Within r2SCAN+rVV10, PdGeS (Pca21) is found to have a density of 6.85 g/cm³, an energy above competing phases of -43 meV/atom and a cohesive energy of 4.37 eV/atom. Within r2SCAN+rVV10, magnesium thioaluminate (R-3m) is found to have a density of 2.39 g/cm³, an energy above competing phases of 37 meV/atom and a cohesive energy of 4.46 eV/atom. Within r2SCAN meta-GGA, SiHS (R-3) is found to have a density of 1.33 g/cm³, an energy above competing phases of 45 meV/atom and a cohesive energy of 3.67 eV/atom. Within r2SCAN meta-GGA, ordered Ba0.5Ca0.5Mg2P2 (P-3m1) is found to have a density of 2.84 g/cm³, an energy above competing phases of 5 meV/atom and a cohesive energy of 3.58 eV/atom. alpha-Eu2GeS4 was studied in r2SCAN+rVV10, where its formation energy equals -1.62 eV per atom. Within DFT (PBE), YNi2Ge2 (I4/mmm) is found to have a density of 7.17 g/cm³, an energy above competing phases of -49 meV/atom, a cohesive energy of 4.93 eV/atom and a states at Fermi level of 0.66 per eV per atom. Cs4HgBi2 (R-3m) was studied in r2SCAN+rVV10, where its formation energy equals -0.53 eV per atom. Within r2SCAN meta-GGA, EuCrO2 (P4/mmm) is found to have a density of 7.53 g/cm³, an energy above competing phases of 55 meV/atom, a cohesive energy of 5.42 eV/atom and a states at Fermi level of 0.92 per eV per atom. Na2LiAlF6 (Fm-3m) was studied in r2SCAN meta-GGA, where its density equals 3.06 g/cm³ and its cohesive energy equals 4.67 eV/atom. magnesium monosulfide (P42/mnm) was studied in r2SCANh, where its formation energy equals -1.66 eV per atom. Experiment gives MgS (Fm-3m) a formation enthalpy of -346 kJ/mol (298.15 K). Within r2SCANh, BaAg2O2 (I41/amd) is found to have a magnetic moment of 0.00 μB per atom. LiMgCrF6 (P42nm) (double counting: following, kelvin: 1200) was studied in PBEsol+DMFT at 1200 K, paramagnetic, where its paramagnet's gap by DMFT equals 4.5 eV, its paramagnet's largest lasting local moment along one axis by DMFT equals 2.9 μB and its largest instantaneous local moment along one axis by DMFT equals 3.02 μB. KCu2F6 (Ima2) was studied in r2SCAN+rVV10, where its largest atomic moment equals 0.98 μB, its magnetisation equals 0.00 T, its size of the spin polarisation at Fermi level equals 4 % and its lead of parallel spins over the best other order equals -50.5 meV per magnetic atom. Within r2SCAN meta-GGA, LaMn2GeSi (I4mm) is found to have a density of 6.09 g/cm³, an energy above competing phases of 2 meV/atom, a cohesive energy of 4.43 eV/atom and a states at Fermi level of 0.57 per eV per atom. Within DFT (PBE), KNb4O5F (P4/mmm) is found to have a volume of 13.5 Å³ per atom. Experiment gives it a volume of 13.15 Å³/atom (diffraction). Within DFT (PBE), K2TiSe3 (Cmc21) is found to have a volume of 31.1 Å³ per atom.